| compound | space group | system | theory | average volume per atom [A^3/atom] | measured |
|---|---|---|---|---|---|
| CaRhO6I | P312 | - | DFT-r2SCAN | 13 | - |
| rock salt lead selenide | - | - | DFT-PBEsol | 28 | volume 28.71 Å³/atom (diffraction) |
| Ga2Al3As4Bi | R3m | - | DFT-PBEsol | 24 | - |
| TaTiGe2Si2 | Amm2 | - | DFT (LDA) | 15 | - |
| Sc2HfPt3 | Immm | - | DFT-HSE06 | 19 | - |
| SiSn | P63mc | -0.5% biaxial strain in the (0001) plane | DFT-HSE06 | 27 | - |
| Cs2PdH4 | P42/mnm | +1.2% uniaxial strain along [001] | DFT-r2SCAN | 25 | - |
| SrPtSb2 | Cmmm | - | optB88-vdW | 28 | - |
| CrRh4 | I4/mmm | - | DFT-HSE06 | 13 | - |
| Pt5Au | P4/mmm | - | EAM (force field) | 16 | - |
| ZrMo2O8 | C2/c | -0.75% uniaxial strain along [001] | DFT-r2SCAN | 13 | unstrained ZrMo2O8 (C2/c): volume 13.00 Å³/atom (diffraction) |
| Ca2MgS3 | Cc | - | DFT-r2SCAN | 28 | - |
| TiNi3Zn2 | P4/mmm | - | DFT-PBEsol | 12 | - |
| LaZn3 | Pmmn | - | DFT-r2SCAN | 21 | - |
| alpha-arsenic telluride | C2/m | -2% biaxial strain in the (001) plane | PET-MAD-S 1.6+D3(BJ) (machine-learned potential) | 29 | unstrained As2Te3 (C2/m): volume 28.45 Å³/atom (diffraction) |
| KTlInTaSe4 | I222 | - | PET-OMAD-S (machine-learned potential) | 30 | - |
| TiRh3 | P63/mmc | - | DFT-PBEsol | 14 | TiRh3 (Pm-3m): volume 13.96 Å³/atom (diffraction) |
| Ti10CdIn | C2/m | -2% uniaxial strain along [100] | optPBE-vdW | 18 | - |
| Sc2B3N5 | I-4m2 | at 2 GPa | DFT-PBEsol | 9 | - |
| Ag2GeS3 | Cc | - | r²SCAN+SOC | 22 | Ag2GeS3 (Cmc21): volume 22.06 Å³/atom (diffraction) |
| GeC (germanium carbide) | Ama2 | - | DFT-HSE06 | 16 | - |
| TaVWRu | P4mm | - | rVV10 | 16 | - |
| HfZr3N | Pm-3m | - | DFT-r2SCAN | 19 | - |
| Sc2PdAu3 | P4mm | - | DFT-PBEsol | 17 | - |
| MgHg3Te4 | P-43m | - | LAK | 37 | - |
| SnS (tin monosulfide) | Cmc21 | - | rev-vdW-DF2 | 25 | SnS (Pnma): volume 24.19 Å³/atom (diffraction) |
| palmierite-type strontium orthovanadate | - | - | DFT-HSE06 | 14 | volume 14.10 Å³/atom (diffraction) |
| HfPt3S6Se2 | P3m1 | - | MACE-MPA-0+D3(BJ) (machine-learned potential) | 20 | - |
| Pb3SnS4 | R-3m | at 6 GPa | DFT-r2SCAN | 24 | - |
| ScHfAg | P21/m | - | DFT-PBEsol | 20 | - |
| TaNbNi2 | P4/mmm | - | DFT-r2SCAN | 14 | - |
| LaMgAsO | P4/nmm | - | r²SCAN+rVV10 | 20 | - |